Simulation summary

AgFeNiAl (F-43m, #216), cell parameters taken from RuFeNiAl | GGA-PBE | mean distance to the nearest neighbour 2.550 Å | mean distance from the Ag site to its 8 nearest neighbours 2.550 Å
Bi<sub>2</sub>O<sub>2</sub>Se (I4/mmm, #139), +3.6% biaxial (110) strain at constant perpendicular cell length | PET-OMAD-S (machine-learned potential) (remark: without LO-TO splitting) | highest zone-center phonon frequency 403 cm-1
LiCuO (I4/mmm, #139) | GGA-PBE | lowest optical phonon at the zone centre (negative if imaginary) 93.30 cm⁻¹
ordered Hf<sub>0.25</sub>Ti<sub>0.25</sub>Zr<sub>0.5</sub>Se<sub>2</sub> (I-42m, #121) | HSEsol (remark: doubtful: the step to a band edge, which was taken from another method's bands, may not hold here) | theoretical smallest direct gap 0.995 eV
K<sub>2</sub>ZnSiH<sub>8</sub> (P3m1, #156) | optB88-vdW | mean electron effective mass 0.85 m_e
NbSnS<sub>3</sub>Se (P3m1, #156) | PBE+D3(BJ) | formation energy -0.73 eV/atom
BiTiO<sub>3</sub> (R3m, #160) | AM05 (remark: doubtful: it includes the strain energy of another functional's geometry) | formation energy -2.15 eV/atom
Cd<sub>3</sub>SeTe<sub>2</sub> (Imm2, #44), +2.4% shear deformation between [010] and [100] | LDA | hole mass (harmonic mean over directions) 0.130 m_e | energy relative to the unstrained cell 0.473 meV/atom | shear stress 0.202 GPa
Zr2S3Te (Pmn21) | rev-vdW-DF2 | density of states within about 0.4 eV of the Fermi level 0.372 states/eV per atom
In2PO5 (P-1) | GGA-PBEsol | lattice constant a 5.256 Å | lattice constant b 6.374 Å | lattice constant c 6.829 Å | density 5.637 g/cm³ | mean distance to the nearest neighbour 1.772 Å | shortest distance from O to its first shell of neighbours 1.535 Å; vs experiment: a = 5.22, b = 6.322, c = 6.789 Å (crystal structure determination, on the paper's own axes)
Hg2CdSeTe2 (Imm2) | Stillinger-Weber (force field) | shear modulus (Hill average) 17.87 GPa | Young's modulus (Hill average) 47.39 GPa
Pb2ZrSnO6 (Pmm2) | GGA-PBEsol | formation energy -2.03 eV/atom
Ba<sub>2</sub>AuGaH<sub>8</sub> (P4mm, #99) | PBE+D3(BJ) | theoretical band gap 0.00 eV
AgCu (P4/mmm) | GGA-PBEsol | lowest optical phonon at the zone centre (negative if imaginary) 152.6 cm⁻¹
LiCuS (F-43m) | PET-OMAD-S (machine-learned potential) | shear modulus (Hill average) 45.03 GPa | Young's modulus (Hill average) 112.7 GPa | elastic constant C11 122.6 GPa | elastic constant C12 52.27 GPa | elastic constant C44 53.14 GPa
ordered In<sub>0.5</sub>GaAl<sub>0.5</sub>O<sub>3</sub> (Cm, #8), +1.6% biaxial (001) strain at constant perpendicular cell length | GGA-PBE (remark: doubtful) | hole mass (harmonic mean over directions) 1.891 m_e
Hf<sub>2</sub>Zr<sub>2</sub>Ni<sub>2</sub>In<sub>5</sub> (P2/m, #10) | GGA-PBE | lattice constant a 7.531 Å | lattice constant b 3.312 Å | lattice constant c 9.030 Å | β of the conventional cell 95.10 °
B1 VC | GGA-PBEsol | density of states within about 0.2 eV of the Fermi level 0.539 states/eV per atom | mean Fermi velocity 4.846 10⁵ m/s
InScO<sub>3</sub> (R3c, #161) | GGA-PBEsol | mean electron effective mass 0.39 m_e
In<sub>5</sub>AlAs<sub>6</sub> (Cm, #8), uniaxial strain ∥ [100]: -3% | r²SCAN | theoretical band gap 0.38 eV
Pb3Sn (C2/m) | GGA-PBEsol | density of states at the Fermi level 0.516 states/eV per atom
ordered Ga<sub>1.5</sub>Al<sub>0.5</sub>O<sub>3</sub> (Cm, #8) | HSE06@PBE | theoretical smallest direct gap 4.295 eV; vs experiment: Ga1.5Al0.5O3 (alloy, monoclinic beta, C2/m): band gap = 5.15 eV (film, XPS energy loss onset)
Rh<sub>2</sub>Co<sub>2</sub>Pb<sub>5</sub> (Fmmm, #69) | GGA-PBE | volume 20.7 Å³/atom
InAu<sub>7</sub>O<sub>4</sub> (C2/m, #12) | GGA-PBEsol (remark: doubtful) | hole mass (harmonic mean over directions) 0.934 m_e